Simulation summary

## CrFO₃Se (No. 2), for T = 600 K
r2SCAN+U results
κ_ph ∥ a: 4.1 W/m·K
κ_L,b: 4.4 W/m·K
κ_L along c: 4.5 W/m·K

## Ho₅Tl₃ (No. 193)
r²SCAN results
remark: has imaginary modes
most imaginary phonon frequency: -26 cm⁻¹
upper limit of the phonon spectrum: 137 cm⁻¹

## Ba3NiRu2O9 (P63/mmc), at 600 K
r2SCAN+U results
κ_ph ∥ a: 2.0 W/m·K
κ_L,b: 2.0 W/m·K
κ_L along c: 2.0 W/m·K

## stannite CZGS (No. 121)
r²SCAN results
n (E ⊥ c): 2.797
n_c: 2.950
lab value: Cu2ZnGeS4 (I-4): refractive index = 2.65 (at 886 nm, variable-angle spectroscopic ellipsometry)

## Ni5Al3 (Cmmm), at 600 K
r²SCAN results
remark: metallic, and in good metals electrons carry most of the heat; by r2SCAN, their part is 59 W/(m K) at 300 K; the lattice part leaves out scattering by electrons, so may be too high
lattice thermal conductivity (k_L): 5.9 W/m·K
phonon thermal conductivity of the isotopically pure crystal: 6.0 W/m·K
κ_lat (grain size 100 nm): 4.9 W/m·K
phonon thermal diffusivity: 1.7 mm²/s
ρc_v: 3.54 MJ/(m³ K)
heat-capacity-weighted anharmonic linewidth (% of frequency): 2.7

## Bi₂CaSr₂ (No. 164), electron transport
r2SCAN+SOC results
remark: The undoped crystal's own electrons and holes change the coefficient by 10 μV/K or more up to 10¹⁸ per cm³ at 600 K and up to 10¹⁹ at 900 K, and the second set's often at heavier doping and lower temperature too. Those values hang on the gap, and on giving electrons and holes the same relaxation time. r2SCAN usually makes a gap too narrow. HSE06 gives these bands a gap of 0.32 eV
Seebeck coefficient S at T = 600 K and doping concentration 1e+18 cm⁻³: -373 μV K⁻¹
Seebeck coefficient S at T = 600 K and doping concentration 1e+19 cm⁻³: -249 μV K⁻¹
Seebeck coefficient S at T = 600 K and doping concentration 1e+20 cm⁻³: -139 μV K⁻¹
Seebeck coefficient S at T = 600 K and doping concentration 1e+21 cm⁻³: -54 μV K⁻¹

## AsO₄Rh (No. 109)
HSE06+SOC results
Seebeck coefficient S_a of the undoped material at 900 K: -739 μV K⁻¹
intrinsic Seebeck coefficient along the c axis at 900 K: -593 μV K⁻¹

## CoMn₃O₈ (No. 166), for T = 600 K
r2SCAN+U+rVV10 results
median speed of heat-carrying phonons along the lowest-κ direction: 1.7 km s⁻¹
median τ of heat-carrying phonons along the direction of lowest κ: 17 ps

## S₅Sc₆Si (No. 12)
r²SCAN results
electron-phonon coupling parameter λ_ep: 0.39
partial λ of the lowest three phonon branches relative to λ_tot: 12 %
critical temperature for superconductivity: 0.35 K
anisotropic T_c: 0.43 K
McMillan T_c: 0.40 K
Tc (Allen-Dynes): 0.40 K

## Ba3MnTa2O9 (P-3m1)
r2SCAN+U results
avg. on-site spring constant k of Ba: 103 N/m
avg. on-site spring constant k of Mn: 133 N/m
avg. on-site spring constant k of Ta: 498 N/m
avg. on-site spring constant k of O: 180 N/m

## CuInS₄Si (No. 82)
r²SCAN results
wavenumber shift per unit pressure of the highest-lying mode: 6.4 cm-1/GPa
γ_i of the highest-frequency mode: 0.57
minimum phonon Gruneisen parameter with a low-frequency cutoff of 50 cm-1: 0.0
B_0: 47 GPa

## Mg2InCr3S8 (R-3m)
r2SCAN and HSE06 results
highest infrared-active longitudinal optical mode frequency: 407 cm⁻¹

## Al₂S₅Zn₂ (No. 4)
r²SCAN results
powder SHG coefficient: 4.24 pm/V
maximum SHG coefficient d for parallel pump and harmonic polarizations: 7.71 pm/V
nonlinear optical Miller delta δ_M: 0.075 pm/V

## Ag₂BaS₂Se₂Sn (No. 5), electron transport
HSE06+SOC results
peak thermoelectric power factor per relaxation time at 300 K: 2.3 ×10¹⁰ W/(m K² s)
peak thermoelectric power factor per relaxation time at 600 K: 7.3 ×10¹⁰ W/(m K² s)
peak thermoelectric power factor per relaxation time at 900 K: 11 ×10¹⁰ W/(m K² s)

## ordered MgTe₀.₈S₀.₂ (No. 156)
r2SCAN+rVV10 results
Mg phonon band center: 231 cm⁻¹
Te phonon band center: 94 cm⁻¹
S phonon band center: 199 cm⁻¹

## ordered ZnSe₀.₇₅S₀.₂₅ (No. 160), electron transport
r2SCAN+SOC results
Seebeck coefficient S at T = 300 K and doping concentration 1e+18 cm⁻³: -251 μV K⁻¹
Seebeck coefficient S at T = 300 K and doping concentration 1e+19 cm⁻³: -92 μV K⁻¹
Seebeck coefficient S at T = 300 K and doping concentration 1e+20 cm⁻³: -25 μV K⁻¹

## C15 Ir₂La
r²SCAN results
electron-phonon coupling parameter λ_ep: 0.27
partial λ of the lowest three phonon branches relative to λ_tot: 20 %
critical temperature for superconductivity: 0.00 K
anisotropic T_c: 0.00 K
renormalized Sommerfeld coefficient γ_0(1 + λ_ep): 2.5 mJ/(K² mol of formula units)
spin-summed Fermi-level DOS: 0.28 per eV per atom
lab value: superconducting temperature = 0.48 K

## LaNi4B (P6/mmm)
r²SCAN results
a-axis plasma energy: 2.4 eV
ω_p (E ∥ c): 4.8 eV

## ordered Cd₀.₂₅Zn₀.₇₅Se (No. 38), for T = 300 K
r2SCAN+rVV10 results
κ_ph ∥ a: 7.4 W/m·K
κ_L,b: 6.6 W/m·K
κ_L along c: 6.4 W/m·K

## AsCuLi₂ (No. 194), positive charge carriers (holes)
r2SCAN+SOC results
remark: The undoped crystal's own electrons and holes change the coefficient by 10 μV/K or more up to 10²¹ per cm³ at 300 K, up to 10²¹ at 600 K and up to 10²¹ at 900 K, and the second set's often at heavier doping and lower temperature too. Those values hang on the overlap, and on giving electrons and holes the same relaxation time. r2SCAN can close a real gap. HSE06 gives these bands no gap
Seebeck coefficient S at T = 900 K and doping concentration 1e+18 cm⁻³: 39 μV K⁻¹
Seebeck coefficient S at T = 900 K and doping concentration 1e+19 cm⁻³: 40 μV K⁻¹
Seebeck coefficient S at T = 900 K and doping concentration 1e+20 cm⁻³: 41 μV K⁻¹
Seebeck coefficient S at T = 900 K and doping concentration 1e+21 cm⁻³: 37 μV K⁻¹

## europium fluorochloride (EuClF) (No. 129)
r²SCAN results
root-mean-square displacement of Eu along one axis at 0 K: 0.036 Å
root-mean-square displacement of Cl along one axis at 0 K: 0.057 Å
root-mean-square displacement of F along one axis at 0 K: 0.062 Å

## BaGa₂O₃S (No. 44)
r²SCAN results
remark: signs depend on the cell's orientation
piezoelectric modulus e15: -0.01 C/m²
piezoelectric modulus e24: -0.17 C/m²
piezoelectric modulus e31: -0.32 C/m²
piezoelectric modulus e32: -0.06 C/m²
piezoelectric modulus e33: 0.25 C/m²

## chromium niobate (CrNbO₄) (No. 109), for T = 300 K
r2SCAN+U results
cutoff frequency for 50% of the phonon heat transport in 100 nm grains: 136 cm⁻¹
cutoff frequency for 90% of the phonon heat transport in 100 nm grains: 294 cm⁻¹

## Sr4Cu2O7 (P21/c)
r²SCAN results
root-mean-square displacement of Sr along one axis at 0 K: 0.039 Å
root-mean-square displacement of Cu along one axis at 0 K: 0.036 Å
root-mean-square displacement of O along one axis at 0 K: 0.059 Å